DFT results

| Formula | Symmetry | Method | Formation energy [eV/atom] | observed |
|---|---|---|---|---|
| ZrHg$_6$Zn | Fm$\bar{3}$m, cubic | r2SCAN | 0.0 | - |
| CaMgZn4As4 | P-3m1 | r2SCAN | -0.6 | - |
| Ni$_4$H$_5$ | R$\bar{3}$m, rhombohedral | r2SCAN | 0.0 | - |
| CsScV$_2$O$_7$ | R3m, rhombohedral | r2SCAN | -2.9 | - |
| Mg$_2$Cu | Fddd, orthorhombic | r2SCAN+rVV10 | -0.1 | formation enthalpy = -28.65 kJ/mol (calorimetry) |
| LiBeSi | P4/nmm, tetragonal | r2SCAN | 0.0 | - |
| Pb$_5$Bi$_2$O$_4$F$_8$ | Imm2, orthorhombic | r2SCAN+rVV10 | -2.0 | - |
| LiMg$_2$O$_2$ | R$\bar{3}$m, rhombohedral | r2SCAN+rVV10 | -2.3 | - |
| NaCa2ScO4 | Cmmm | r2SCAN+rVV10 | -3.2 | - |
| NaLi$_2$Ir | Fm$\bar{3}$m, cubic | LDA | 0.3 | - |
| LiMg$_2$TcN$_4$ | Pna2$_1$, orthorhombic | r2SCAN | -0.7 | - |
| TlIr$_2$O$_4$ | P2/m, monoclinic | vdW-DF3-opt2 | -0.7 | - |
| RbVB$_2$O$_6$ | P2$_1$/c, monoclinic | r2SCAN | -2.5 | - |
| Si$_2$IBr | P3m1, trigonal | r2SCAN+D4 | -0.3 | - |
| YBrCl$_4$ | P2$_1$/m, monoclinic | r2SCAN+rVV10 | -1.8 | - |
| PtZnGe | R-3m | PBEsol | -0.4 | - |